Simulation summary

CaC2-I [I4/mmm] by DFT (PBE) => εs 10.5
Ni2AsBi [P-6m2], +0.75% biaxial strain in the (0001) plane by DFT (PBEsol) => V/N 16.4 Å³ per atom
ordered Sn0.5Ge0.5O2 [Cmmm, no. 65] by DFT (r2SCAN) => V/N 10.7 Å³ per atom
ordered GeS0.5Te0.5 [Cm, no. 8], (001) in-plane biaxial strain of -2% by SevenNet-0 (machine-learned potential) => V/N 25.6 Å³ per atom
ordered Hf0.25Ti0.75N [P4/mmm, no. 123], (100) in-plane biaxial strain of -1.5% by GFN1-xTB (tight binding) => V/N 9.3 Å³ per atom
TiSi2C3 [P3m1, no. 156] by DFT (LDA) => V/N 10.9 Å³ per atom
ordered W0.5Mo0.5O3 [P4/mmm, no. 123] by DFT (r2SCAN) => enthalpy of formation -2.11 eV per atom
Sn2CuAuNi4 [Amm2, no. 38], uniaxial strain ∥ [100]: -0.5% by DFT (PBEsol) => density of states N(E) averaged over approximately EF ± 0.2 eV 0.582 states/eV per atom, energy relative to the unstrained structure 0.107 meV/atom, applied uniaxial stress (σ > 0 for tension) -0.596 GPa
Al3PAs2 [P3m1, no. 156] by RPBE => theoretical direct band gap 1.968 eV
Cd6S5Se [P3m1, no. 156] by DFT (PBEsol) => lattice parameter a 4.146 Å, c-axis lattice parameter 20.27 Å, calculated density 5.027 g/cm^3, mean nearest-neighbor separation 2.529 Å, shortest S–X distance (X in the first shell) 2.516 Å, longest center-to-vertex distance in the S coordination polyhedron 2.526 Å
Ho5NiPb3 [P63/mcm] by DFT (PBE) => lattice parameter a 9.135 Å, c-axis lattice parameter 6.651 Å
B2 MgSc [Pm-3m], +1.6% uniaxial strain along [110] by DFT (PBEsol) => theoretical VBM–CBM gap 0.00 eV
hexagonal GaN, (0001) in-plane biaxial strain of +2% by GFN1-xTB (tight binding) => V/N 13.4 Å³ per atom; vs lab value: unstrained GaN (P63mc): volume = 11.52 Å³/atom (diffraction)
ordered AlSb0.5As0.5 [Ima2, no. 46] by PET-OMAD-S+D3(BJ) (machine-learned potential) => Hill shear modulus 31.61 GPa, polycrystalline Young's modulus (Hill) 80.97 GPa, frequency of the highest optical mode at Γ in the computed cell 371.1 cm-1, energy relative to the ordered P-4m2 structure 4.234 meV/atom
hieratite (K2SiF6), uniaxial strain ∥ [111]: +3% by DFT (LDA) => V/N 13.2 Å³ per atom; vs lab value: unstrained K2SiF6 (Fm-3m): volume = 14.99 Å³/atom (diffraction)
brookite (TiO2), +5.4% [010]/[001] shear strain by DFT (r2SCAN) => energy relative to the unstrained structure 9.566 meV/atom, tangential stress 5.258 GPa